Calculated properties

According to MS-B86bl, OV₂ (P3̄m1, trigonal) has a theoretical band gap of 0.00 eV. At the LDA level, CaN₂Si (I4̄2d, tetragonal) shows a formation energy of -1.62 eV/atom. At the GGA-PBEsol level, ordered Sr₀.₂Ca₀.₈O (C2/m, monoclinic) (biaxial ε∥ = +0.8%, (001) plane) shows a static dielectric constant of 18.2. According to GGA-PBEsol, K₂PbS₃SeTh (Pm, monoclinic) has a hole mass (harmonic mean over directions) of 0.624 m_e, a shear modulus (Hill average) of 21.49 GPa, a Young's modulus (Hill average) of 54.17 GPa, a Poisson's ratio (Hill average) of 0.260 and a longitudinal speed of sound in a polycrystal of 3.630 km/s. According to GGA-PBEsol, CrPb3SeTe3 (R3m) has a density of states within about 0.2 eV of the Fermi level of 0.382 states/eV per atom, a spin polarisation near the Fermi level of 84.30 % and a largest spin moment on one atom of 3.689 μB. At the r²SCAN level, CaLaNi₂Si₄ (Amm2, orthorhombic) (biaxial ε∥ = +1%, (100) plane) shows a longest distance from Si to its first shell of neighbours of 2.429 Å and a strain normal to the (100) plane of -0.610 %. According to GGA-PBEsol, AuCuSb₂ (Amm2, orthorhombic) has a lowest optical phonon at the zone centre (negative if imaginary) of 62.37 cm⁻¹, an electron-phonon coupling constant λ of 0.341 and an electrons' mean free path at 300 K of 12.79 nm. According to r2SCAN+SOC, V2NbC2 (C2/c) has a volume of 11.2 Å³/atom. According to HISS, Ca2RhCuGa (Imm2) has a bulk modulus of 59 GPa. At the r2SCAN+rVV10 level, Fe₅V₃ (R32, rhombohedral) (fixed Mn₃Fe₅ cell) (remark: doubtful) shows a net magnetic moment of 0.80 μB/atom. At the GGA-PBEsol level, InSbSe₃ (P2₁/m, monoclinic) (fixed SbInS₃ cell) (remark: doubtful) shows a static dielectric constant of 43.7. At the HSE level, AsFr₄PZn (R3m, rhombohedral) shows a density of 5.341 g/cm³, a mean distance to the nearest neighbour of 3.096 Å, a lattice constant a of 6.357 Å, a lattice constant c of 28.34 Å, a mean distance from P to its nearest neighbour of 2.220 Å and a mean distance from As to its nearest neighbour of 2.321 Å. At the HSE level, IrNiSi2 (Pmm2) shows a density of states within about 0.2 eV of the Fermi level of 0.210 states/eV per atom and a mean Fermi velocity of 7.041 10⁵ m/s. At the GGA-PBEsol level, AlNbO₄ (Pnc2, orthorhombic) (ε_[100] = +1.6%, uniaxial) shows an energy relative to the unstrained cell of 2.439 meV/atom and a uniaxial stress, positive in tension of 4.868 GPa. According to optPBE-vdW, CuSbZn (Cmcm, orthorhombic) has a theoretical band gap of 0.00 eV. At the PET-OMAD-S+D3(BJ) (machine-learned potential) level, CaHgAsCl (R-3m) shows a shear modulus (Hill average) of 17.70 GPa, a Young's modulus (Hill average) of 47.54 GPa, an elastic constant C11 of 91.72 GPa, an elastic constant C12 of 50.46 GPa, an elastic constant C13 of 34.55 GPa and an elastic constant C33 of 55.41 GPa. At the r²SCAN level, Br₆InNa₂Sc (R3, rhombohedral) shows a lattice constant a of 7.360 Å, a lattice constant c of 20.28 Å, a density of 3.588 g/cm³ and a mean distance to the nearest neighbour of 2.768 Å. According to GGA-PBEsol, Cl₆Fr₂InTl₃ (Amm2, orthorhombic) has a theoretical band gap of 2.41 eV. According to r2SCAN0+SOC, Y2Si2O7 (Fd-3m) has a volume of 9.9 Å³/atom. In the lab, Y2Si2O7 (C2/m) shows a volume of 12.92 Å³/atom (280 K, diffraction). According to r²SCAN, Pb2HfZrO6 (Imm2) has a density of 8.462 g/cm³, a mean distance to the nearest neighbour of 2.130 Å, a lattice constant a of 5.508 Å, a lattice constant b of 5.542 Å, a lattice constant c of 10.03 Å and a mean distance from the Zr site to its 6 nearest neighbours of 2.113 Å. According to r²SCAN, ordered CaHf₀.₅Zr₀.₅Sb₂ (P2/m, monoclinic) has a density of states within about 0.2 eV of the Fermi level of 0.174 states/eV per atom. According to rigid-ion Morse (force field), rutile GeO₂ (P4₂/mnm, tetragonal) ([001], [100] shear strain component = +1.8%) (remark: without LO-TO splitting) has a highest zone-center phonon frequency of 975 cm-1. Experiment gives unstrained GeO2 (rutile-type, P42/mnm) a highest zone-centre phonon of 873 cm⁻¹ (300 K, micro-Raman spectroscopy). At the r2SCAN+D3(BJ) level, Pt3Au6ZnHg2 (Cmm2) shows a volume of 16.9 Å³/atom. According to r²SCAN, FeCu3 (P4/mmm) has an elastic constant C33 of 201.4 GPa, an elastic constant C44 of 80.30 GPa, a largest spin moment on one atom of 3.122 μB and a Poisson's ratio (Hill average) of 0.340.